In experiments on KTaO3 (Pm-3m), the smallest direct gap is 4.15 eV (295 K, spectroscopic ellipsometry). According to HSE06 hybrid DFT, cubic KTaO$_{3}$ has a computed min. direct gap of 4.21 eV.
At the CAM-B3LYP level, CsInTe$_{2}$ (C2/c, monoclinic) (r2SCAN+rVV10 optimized structure) shows a computed min. direct gap of 4.77 eV.